Computed values

- ZrHfSr2O6 (I4/m), +0.8% biaxial strain in the (001) plane: hybrid DFT (HSE06) theoretical energy gap 5.45 eV
- SnZrSrBaO6 (P4/nmm): HSE06@PBE theoretical energy gap 4.22 eV
- ZrGeSi2O8 (C2): DFT (PBE) theoretical energy gap 4.34 eV
- alpha-CsPbI3 (Pm-3m), at 4 GPa: DFT (r2SCAN) theoretical energy gap 1.13 eV
- LiBeAs (P4/nmm), +1.5% biaxial strain in the (110) plane: GW (G0W0 from PBE) theoretical energy gap 1.80 eV
- Zn3Cd2MgO6 (C222), -1% biaxial strain in the (010) plane: HSE06@PBE theoretical energy gap 2.01 eV
- Al2YLaO6 (I-42m), +0.8% uniaxial strain along [100]: hybrid DFT (HSE06) theoretical energy gap 5.22 eV
- Sr3ZrMoO7 (I4mm): DFT (PBE) theoretical energy gap 0.00 eV
- Cd2AsCl (P3m1), -2.4% biaxial strain in the (0001) plane: PBE0 theoretical energy gap 0.00 eV
- MoCrS6 (P4/mmm), at 4 GPa: DFT (LDA) theoretical energy gap 0.00 eV
- romarchite (tin(II) oxide): DFT (LDA) theoretical energy gap 0.40 eV [expt.: band gap 0.7 eV]
- BiGaNb (Cc): SCAN theoretical energy gap 0.00 eV
- GaIn3S4 (P3m1): PBE+D3(BJ) theoretical energy gap 0.84 eV
- V2TiZrN4 (P2/m): DFT (LDA) (remark: doubtful) theoretical energy gap 0.00 eV
- Sn2CdZnO6 (R3): mBJ theoretical energy gap 3.03 eV
- ZnCd4MgS6 (P3m1): DFT (PBEsol) theoretical energy gap 1.34 eV
- CsPbClBr2 (P4/mmm), at 2 GPa: GW (G0W0 from LDA) theoretical energy gap 2.53 eV [expt.: CsPbClBr2 (alloy, Pnma) at ambient pressure: band gap 2.59 eV]
- Ba2BiTaO6 (R-3), -1% biaxial strain in the (0001) plane: DFT (PBEsol) theoretical energy gap 2.50 eV [expt.: Ba2BiTaO6 (R-3): band gap 3.2 eV (film, 40 nm, optical absorption)]
- Al2LaGe2 (P-3m1), -1.5% biaxial strain in the (0001) plane: PBE+SOC theoretical energy gap 0.00 eV [expt.: unstrained Al2LaGe2 (P-3m1): band gap 0 eV (a metal, no gap)]
- CoNiGeSi (Pmc21), -2.25% biaxial strain in the (100) plane: DFT (PBEsol) theoretical energy gap 0.00 eV
- Pb2ScTaO6 (lead scandium tantalum oxide) (Pmm2): DFT (PBEsol) theoretical energy gap 2.45 eV
- GeSi3 (P3m1), -1.6% uniaxial strain along [0001]: PBE0@PBE theoretical energy gap 1.50 eV
- Al3PAs2 (Cm): HSE06@PBE theoretical energy gap 2.13 eV
- SiGeO4 (P21), +3% biaxial strain in the (001) plane: DFT (r2SCAN) theoretical energy gap 4.81 eV
- Pb4AgO4Cl, free-standing 2D crystal, +1% biaxial strain in its plane: hybrid DFT (HSE06) theoretical energy gap 3.89 eV
- Ni3CoSi2 (P2_1/m), +3.6% biaxial strain in the (001) plane, other dimensions held: DFT (PBE) theoretical energy gap 0.00 eV
- V2GeSn (P3m1): DFT (r2SCAN) theoretical energy gap 0.00 eV
- Ti2SnSrO6 (P4/mmm): PBE+U theoretical energy gap 2.03 eV
- tetragonal hafnium(IV) oxide: GW (G0W0 from LDA) theoretical energy gap 6.53 eV [expt.: HfO2 (phase not stated): band gap 5.6 eV]
- BN (P-6m2), +1% biaxial strain in the (0001) plane: HSE06@PBE theoretical energy gap 5.62 eV [expt.: unstrained BN (P-6m2): optical gap 6.04 eV (deep-UV cryogenic micro-photoluminescence of the exciton)]
- AlCl3 (C2/m), at 1 GPa: DFT (LDA) theoretical energy gap 4.95 eV
- SiP (silicon monophosphide), free-standing 2D crystal, on the lattice of GeP: PBEsol+D3(BJ) theoretical energy gap 1.43 eV